First-principles data

Q: What does PW91 give for cubic Sn4GeC3 (#215)?
A: The bulk modulus B_0 is 91 GPa.

Task: estimate the DFT-r2SCAN result for Li2Mg (Cmcm) (remark: doubtful).
Answer: a-axis length 4.907 Å

Q: What does DFT-PBEsol give for orthorhombic SnPd(010) (7.8 Å film)?
A: The surface energy σ is 1.24 J m⁻².

Q: What does optB86b-vdW give for orthorhombic ordered Zr0.5Ti0.5Si (#26)?
A: The density of states within about 0.4 eV of the Fermi energy is 0.371 states/eV per atom.

In the lab, SnO (P4/nmm) shows an ionisation energy of 4.65 eV (film, p-type, measured in air, photoelectron spectroscopy in air).
Task: estimate the DFT (LDA) result for a two-dimensional crystal of α-tin(II) oxide (3 layers).
Answer: E_vac − E_VBM 4.32 eV

Task: estimate the DFT-PBEsol result for an O substitutional on N (ON) (next to 4 Ga) in trigonal AlGa2N2As (#156) (1 in 8).
Answer: a-axis length 3.439 Å, cell parameter along the c axis 8.636 Å, average distance from the dopant site to its 4 nearest neighbors 2.109 Å and change in average atomic volume 1.510 %

Measurements on Co (Fm-3m) find a mean surface energy of 1.95 J/m² (solid-vapour, near melting point).
Q: What does DFT-PBE give for face-centered cubic cobalt metal(111) (10.1 Å film)?
A: The surface energy σ is 2.10 J m⁻².

As measured, BiTeCl (P63mc) has a band gap of 0.77 eV (an absorption edge that doping may raise slightly, at 5 K, by infrared transmission, on thin flakes).
Task: estimate the HSEsol result for hexagonal BiTeCl (bismuth tellurium chloride) (#186).
Answer: calculated min. direct gap 1.674 eV

Q: What does optB88-vdW give for Li6CaCl8 (Fm-3m)?
A: The calculated largest gap near E_F is 6.393 eV and the calculated energy separation between the highest filled and lowest empty states is 6.393 eV.

Q: What does DFT-PBE give for tetragonal HfTiCN(110) (#123) (6.7 Å film)?
A: The density of states within about 0.2 eV of the Fermi energy is 0.320 states/eV per atom.

Task: estimate the DFT-PBE result for WC-type molybdenum monocarbide(11-20) (7.3 Å film).
Answer: density of states within about 0.2 eV of the Fermi energy 0.467 states/eV per atom

Task: estimate the RPBE result for an Y substitutional on Nb (YNb) in trigonal NbSi2C3 (#156) (25% Y).
Answer: density of states within about 0.4 eV of the Fermi energy 0.258 states/eV per atom

Q: What does DFT-PBEsol give for the (110) surface of L10 CoNi (P4/mmm) (6.9 Å film)?
A: The mean nearest-neighbour distance is 2.371 Å, the film thickness measured between the outermost atomic centers is 5.060 Å and the min. internuclear distance is 2.355 Å.

Task: estimate the DFT-PBE result for gamma′-Fe4C.
Answer: density of states within about 0.4 eV of the Fermi energy 0.979 states/eV per atom, spin polarisation near the Fermi level -51.29 % and maximum local spin moment 3.037 μ_B

Task: estimate the DFT-PBE result for tetragonal ordered InP0.6As0.4 (#119).
Answer: elastic tensor component C44 37.51 GPa, isotropic Poisson ratio (VRH) 0.280, hardness (Vickers, empirical estimate) 4.290 GPa, longitudinal sound velocity v_l (polycrystalline) 4.350 km s⁻¹, aggregate shear-wave velocity V_S 2.406 km s⁻¹ and Debye temperature (elastic) 264.0 K

Q: What does DFT-PBE give for a Mo substitutional on Nb (MoNb) in rhombohedral sodium metaniobate (#161) (1 in 6) (remark: doubtful)?
A: The ΔE_sub is 3.10 eV.

Q: What does DFT-r2SCAN give for a neutral Pt-on-Ni antisite (PtNi) (site 3 of 3) in monoclinic PtNi3Si4 (#6) (32-atom cell, from the pure elements)?
A: The formation energy E_f is -0.39 eV.

Q: What does DFT-PBEsol give for a neutral vacancy on the N sublattice (VN) (next to 2 Hf and 4 Ti) in orthorhombic TiHfN (#65) (24-atom cell)?
A: The density of states within about 0.4 eV of the Fermi energy is 0.576 states/eV per atom.

Task: estimate the PBE+D3(BJ) result for hexagonal WPI (#186) (remark: without LO-TO splitting).
Answer: highest phonon wavenumber at q = 0 (without LO–TO splitting) 389 1/cm

Task: estimate the DFT (LDA) result for Ge substituting for P (site 1 of 3) in In6P5As (C222) (10% Ge) (remark: doubtful).
Answer: net spin magnetisation per cell 0.001 μ_B and maximum local spin moment 0.000 μ_B

Task: estimate the DFT-PBE result for Sn substituting for Sb in SrCuSb (P63/mmc) (1 in 8).
Answer: density of states within about 0.4 eV of the Fermi energy 0.153 states/eV per atom

Q: What does PBE0@PBE give for a Li substitutional on Na (LiNa) (site 1 of 2) in monoclinic Ag2Na3Cl5 (#12) (1 in 9)?
A: The calculated largest gap near E_F is 4.981 eV and the calculated energy separation between the highest filled and lowest empty states is 4.981 eV.

Q: What does DFT-PBEsol give for the (010) surface of GaAl2P2As (Imm2) (11.7 Å film)?
A: The mean nearest-neighbour distance is 2.362 Å, the film thickness measured between the outermost atomic centers is 10.20 Å and the min. internuclear distance is 2.330 Å.

Task: estimate the DFT-PBE result for the (010) surface of alpha-HGaO2 (Pnma) (7.4 Å film) (remark: doubtful: it includes the strain energy of another functional's geometry).
Answer: surface energy σ 1.18 J m⁻²